compound; space group; system; functional; result; measured
Zn₂CdSnO₄; No. 44; -; evGW0@r2SCAN; theoretical lowest direct band-gap energy E_dir 2.354 eV; -
Zn₂In₂As₂SeS; No. 6; -; rSCAN; theoretical lowest direct band-gap energy E_dir 0.533 eV; -
Pb₂SSe; No. 156; lattice fixed to that of Hg₂SSe; r2SCANh; theoretical lowest direct band-gap energy E_dir 1.125 eV; unstrained PbS0.5Se0.5 (alloy, Fm-3m): band gap 0.33 eV (300 K)
C14H14N4O4; P-1; -; RS-DDH; theoretical lowest direct band-gap energy E_dir 4.636 eV; -
Sc₂O₃; No. 60; -; GW (G₀W₀@r2SCAN); theoretical lowest direct band-gap energy E_dir 6.000 eV; Sc2O3 (cubic, Ia-3): band gap 6.0 eV
Sn3O4; P21/c; +1.5% uniaxial strain along [001], other dimensions held; HSE06; theoretical lowest direct band-gap energy E_dir 2.739 eV; -
BCl₃; No. 176; under 8 GPa; B3LYP; theoretical lowest direct band-gap energy E_dir 5.964 eV; -
Cs₂Li₂ZrSe₄; No. 21; -; optB88-vdW; theoretical lowest direct band-gap energy E_dir 2.496 eV; -
As₂S₃; No. 2; uniaxial [010] strain of +1.5%, laterally clamped; r2SCAN+D3(BJ); theoretical lowest direct band-gap energy E_dir 2.346 eV; unstrained As2S3 (phase not stated): smallest direct gap 2.9 eV (single crystal, optical absorption and reflectivity)
BeZrIrAl; No. 216; -; HSE06; "theoretical lowest direct band-gap energy E_dir 1.664 eV; hole effective mass (harmonic mean over directions) 0.444 mₑ"; -
La₃LuSc₂O₉; No. 156; -; LAK; theoretical lowest direct band-gap energy E_dir 3.418 eV; -
Ba₂Sr₂TiGeS₈; No. 6; -; ωB97X; theoretical lowest direct band-gap energy E_dir 7.982 eV; -